DFT results

Crystal & Space group & System & Functional & Remark & Result & lab value \\
\hline
Ag2FrLiS2 & C2/m & - & r2SCAN & - & orientationally averaged effective hole mass (harmonic average) 0.745 mₑ; median of the optical transition energies 5.540 eV; ΔH_mix relative to FrLi3S2 (P-3m1) and FrAg3S2 (P-3m1) -13.91 meV per atom & - \\
(100) Ca2Mg5Y surface & I4/mmm & slab thickness = 5.3 Å & HSE06 & - & mean density of states in a window of roughly ±0.2 eV centred on E_F 0.740 states/eV per atom & - \\
(100) BiLaTe surface & Pnma & slab thickness = 16.0 Å & HSE06 & - & computed energy gap 0.00 eV & - \\
Ni5Sn5Ta4 & I-4 & neutral Sn vacancy defect (Vac_{Sn}) (9-fold site), 28-site supercell & vdW-DF3-opt2 & - & computed E_LUMO − E_HOMO 0.051 eV & - \\
Hf4SbAs2P & P-6m2 & - & MACE-MPA-0 (machine-learned potential) & - & c44 109.7 GPa; polycrystalline Poisson's ratio ν (Hill average) 0.283; speed of sound (longitudinal, polycrystalline) 4.425 km s⁻¹; transverse wave speed c_T in a polycrystalline solid 2.432 km s⁻¹; elastic-constant Debye temperature T_D 295.9 K & - \\
(100) GeOSe2Sr surface & P2_12_12_1 & slab thickness = 9.3 Å & HSE06 & - & computed minimum vertical band gap 2.838 eV & bulk GeOSe2Sr (orthorhombic, P212121): band gap = 3.16 eV \\
UPt5 & F-43m & - & PBEsol & - & a-axis lattice constant 7.383 Å; density ρ 20.02 g/cc; mean nearest-neighbour distance 2.756 Å; mean bond length at the Pt site for 6-fold coordination 2.700 Å & a = 7.421 Å (AuBe5 type) \\
(100) Cu2YZn surface & Pnma & slab thickness = 3.4 Å & r2SCAN & doubtful & mean density of states in a window of roughly ±0.2 eV centred on E_F 0.596 states/eV per atom & - \\
Cd8S5SeTe2 & Pmm2 & Cu incorporated on the Cd sublattice (Cu_{Cd}) (site 1 of 6), sublattice concentration 1/16 & PBEsol & - & computed largest eigenvalue gap in the neighborhood of the Fermi level 0.346 eV; computed E_LUMO − E_HOMO 0.000 eV & - \\
CoGaMo4Se8 & F-43m & - & r2SCAN & - & average volume per atom 20.3 A^3/atom & - \\
(001) Ca3GaIn surface & Cmcm & slab thickness = 7.9 Å & vdW-DF-cx & doubtful: it includes the strain energy of another functional's geometry & γ_surf 0.83 J/m2 & - \\
CoCrFeO4 & Imma & neutral Cr vacancy defect (Vac_{Cr}), 28-site supercell & r2SCAN & not the ground state & mean density of states in a window of roughly ±0.4 eV centred on E_F 0.363 states/eV per atom; spin polarisation in the vicinity of the Fermi level 28.03 %; net magnetic moment of the simulation cell (spin only) 41.97 μB; maximum spin magnetic moment on a single atom 3.866 μB & - \\
(100) BiIn5Mg2 surface & Pbam & slab thickness = 13.6 Å & HSE06 & doubtful: the cells may differ in a second way, such as a distortion that only some of them made, so their differences needn't come from the stated change & E_vac − E_F 3.87 eV & - \\
CrMn2Ni5 & I4/mmm & - & LDA & doubtful: it includes the strain energy of another functional's geometry & formation energy 0.02 eV per atom & - \\
AgAu3C8K4 & Fmmm & - & HSE06 & doubtful & orientationally averaged effective hole mass (harmonic average) 0.758 mₑ & - \\
Ge4Ni4Pd3 & Imm2 & Si incorporated on the Ge sublattice (Si_{Ge}) (9-fold site), sublattice concentration 1/12 & HSE03 & - & mean density of states in a window of roughly ±0.4 eV centred on E_F 0.307 states/eV per atom & - \\
Co3Ag3Cu & R3m & - & PBEsol & - & mean density of states in a window of roughly ±0.2 eV centred on E_F 0.693 states/eV per atom; spin polarisation in the vicinity of the Fermi level -56.75 %; maximum spin magnetic moment on a single atom 1.763 μB & - \\
Rh4Co & I4/m & - & PBEsol+SOC & - & net magnetic moment μ 0.43 μB per atom & - \\
(0001) D019 Ir3W surface & - & slab thickness = 8.8 Å & r2SCAN+rVV10 & - & computed energy gap 0.00 eV & - \\
InPd2Ti2 & P4/mbm & - & r2SCAN & - & average volume per atom 16.9 A^3/atom & - \\
BaSe3 & Cmcm & S substituting for Se (4-fold site), 16.7% S & PBEsol & - & computed E_LUMO − E_HOMO 0.143 eV; computed largest eigenvalue gap in the neighborhood of the Fermi level 0.365 eV & undoped BaSe3 (P-421m): band gap = 1.6 eV (powder, optical absorption edge) \\
PdRh2Sb & I4/mmm & neutral Pd vacancy defect (Vac_{Pd}), 32-site supercell & r2SCAN & - & mean density of states in a window of roughly ±0.4 eV centred on E_F 0.837 states/eV per atom & - \\
Ag2GeIn2Se6 & Cc & - & PBEsol & - & computed largest eigenvalue gap in the neighborhood of the Fermi level 0.277 eV; computed E_LUMO − E_HOMO 0.277 eV & band gap = 1.62 eV (100 K, optical absorption edge) \\
CdHgSe3Zn & P1 & neutral Zn vacancy defect (Vac_{Zn}) (site 1 of 2), 24-site supercell & r2SCAN & doubtful: the moment doesn't fit the electron count, so bands are partly filled on this k-mesh & net magnetic moment of the simulation cell (spin only) 0.668 μB; maximum spin magnetic moment on a single atom 0.076 μB & - \\
SbSc2Te & R-3m & Zr incorporated on the Sc sublattice (Zr_{Sc}), sublattice concentration 1/14 & HSE06 & - & mean density of states in a window of roughly ±0.4 eV centred on E_F 0.399 states/eV per atom & - \\
(100) Ni2SnZr2 surface & P4_2/mnm & slab thickness = 7.0 Å & SOGGA & - & mean density of states in a window of roughly ±0.2 eV centred on E_F 0.884 states/eV per atom & - \\
Rb2LiVS4 & Fddd & (010) surface, 16.3 Å film & r2SCAN & - & computed minimum vertical band gap 1.250 eV & - \\
2H-Se2W & - & Ni incorporated on the W sublattice (Ni_{W}), sublattice concentration 1/18 & r2SCAN+rVV10 & - & net magnetic moment of the simulation cell (spin only) 4 μB; maximum spin magnetic moment on a single atom 1.274 μB & - \\
(001) Ba2CoN2 surface & I4/mmm & slab thickness = 6.3 Å & PBEsol & - & net magnetic moment μ 0.20 μB per atom & - \\
β-Ti3Au & Pm-3n & W substituting for Au, 6.25% W & HSE06 & - & mean density of states in a window of roughly ±0.4 eV centred on E_F 0.688 states/eV per atom & - \\
AgCu4Al2 & I4/mmm & (100) surface, 7.5 Å film & HISS & doubtful: it includes the strain energy of another functional's geometry & γ_surf 1.53 J/m2 & - \\
(11-20) BiNSr3 surface & P6_3/mmc & slab thickness = 10.9 Å & HSE06 & - & computed energy gap 0.00 eV & bulk BiNSr3 (Pm-3m): band gap = 0.89 eV (powder, diffuse reflectance) \\